| formula | space group | case | expt. | method | result |
|---|---|---|---|---|---|
| SrCuSF | P4/nmm | (100) surface, 9.7 Å film | - | SG4 | VBM depth below vacuum 3.71 eV |
| AlSb | No. 216 | - | bulk modulus = 58.2 GPa | optB88-vdW | bulk modulus 48 GPa |
| HfTiF₆ | No. 225 | - | - | TM | density of electronic states g(E) within roughly 0.4 eV on either side of the Fermi level 0.451 states/eV per atom; spin polarization near the Fermi level 99.02 %; highest spin magnetic moment among all atomic sites 1.532 μ_B |
| ZrAgAl(11-20) slab | No. 194 | slab thickness = 4.5 Å | - | PBEsol | specific surface energy 1.53 J/m^2 |